Dy3GaO6 (Cmc21): calculated and measured properties

Volume: calculated: DFT-r2SCAN 13.19 Å³/atom; DFT-HSE06 13.2 Å³/atom; r2SCAN+rVV10 13.06 Å³/atom; r2SCAN0 13.03 Å³/atom; DFT-PBE 13.54 Å³/atom | expt.: 13.43 Å³/atom (diffraction)